Cs2BiSbO4 (space group C2, #5), N incorporated on the O sublattice (N_O) (next to 1 Sb), 25% N doping / rSCAN / total spin moment ms of the cell 1 μB / max. atomic spin moment ms 0.327 μB
TaMoS4 (space group Pm), sheet, 2 layers / LDA (remark: doubtful: the average over energy may be far from the value at the Fermi level itself, and can even change the other way) / N(E) within ~0.2 eV of EF 0.447 states/eV per atom
orthorhombic MgSiN2 (space group Pna2_1, #33), Sb incorporated on the Si sublattice (Sb_Si), 1/8 substitution / r2SCAN / total spin moment ms of the cell 1 μB / max. atomic spin moment ms 0.197 μB
Nb3B2 (space group P4/mbm, #127) / PBEsol / N(E) within ~0.4 eV of EF 0.324 states/eV per atom
K2ZrO3 (space group Pnma, #62), neutral O vacancy (V_O) (next to 2 Zr), supercell of 24 atoms / PBEsol / computed widest DOS gap near the Fermi level EF 2.411 eV / computed E_LUMO − E_HOMO 0.987 eV
In2Ga2AlP5 (space group R3m, #160), (11-20)-oriented surface, 7.9 Å thin film / HSEsol / CBM depth below vacuum 3.9 eV
corundum-type Ga2O3, (0001)-oriented surface, 9.0 Å thin film / LDA / computed E_gap 2.8 eV; vs measured: bulk Ga2O3 (α, corundum, R-3c): band gap = 5.1 eV
ZrTaC2 (space group P4/mmm, #123) / LDA (remark: doubtful: it includes the strain energy of another functional's geometry) / ΔE_mix vs. Fm-3m TaC and Fm-3m ZrC -5.302 meV per atom
MgZn2O3 (space group Pmm2), neutral O vacancy (site 2 of 4), 24-atom cell, from the pure elements / PBEsol / formation energy 4.3 eV
Na2ZrMoO6 (space group R3, #146) / PBE / static k value 65
Si2CGe (space group P3m1, #156), (11-20)-oriented surface, 5.1 Å thin film / PBEsol / N(E) within ~0.2 eV of EF 0.440 states/eV per atom
BaSr2PbO (space group P4/mmm, #123) / HSEsol / computed E_gap 0.0 eV
CSi3 (space group R3m, #160), (11-20)-oriented surface, 10.0 Å thin film / PBEsol / computed E_gap 0.0 eV
Al2InGaSe4, isolated sheet / PBE (remark: doubtful) / CBM depth below vacuum 3.9 eV
CdI2-type MgBr2 (space group P-3m1), sheet, 2 layers / PBEsol+D3(BJ) / CBM depth below vacuum 2.2 eV
ordered Cd0.5Zn0.5Te (space group I-42d, #122), (110)-oriented surface, 8.9 Å thin film / PBE+D4 / E_vac − E_VBM 4.9 eV
Hf2TiVO8 (space group Cmm2, #35), neutral O vacancy (Vac_O) (site 2 of 4), supercell of 24 atoms / PBEsol / average displacement of first-nearest-neighbor atoms away from the defect site 0.305 angstrom / maximum displacement of a host atom from its unrelaxed position 0.378 angstrom
ordered Ba0.5Sr0.5O (space group R-3m, #166), (11-20)-oriented surface, 9.6 Å thin film / PBE / surface energy γ 0.9 J m-2
ordered Zr0.4Ti0.6N (space group R-3m, #166), P incorporated on the N sublattice (P_N) (site 3 of 3), 6.67% P doping / PBEsol / lattice parameter along the a axis 3.121 angstrom / c-axis length 38.08 angstrom / average bond length at the dopant site (6 nearest neighbors) 2.400 angstrom / per-atom volume change ΔV/V0 3.840 %
TaMoSe4 (space group Cm, #8), isolated sheet, thickness of 2 layers / PBE / DOS at EF 0.580 states/eV per atom
Ta2TiMoC2 (space group P3m1), W substituting for Ti, 1 in 4 / r2SCAN / ΔE_sub 0.6 eV
α-quartz GeO2 (space group P3_121, #152) / PBEsol / volume per atom 14 Å³ per atom; vs measured: volume = 13.54 Å³/atom (298 K, diffraction)
rocksalt SnSe (space group Fm-3m, #225), (110)-oriented surface, 14.9 Å thin film / r2SCAN / vacuum work function 4.1 eV; vs measured: SnSe (Pnma): work function = 3.9 eV
InGa2P3 (space group Imm2, #44), (010)-oriented surface, 17.7 Å thin film / r2SCAN (remark: doubtful: it includes the strain energy of another functional's geometry) / surface energy γ 0.9 J m-2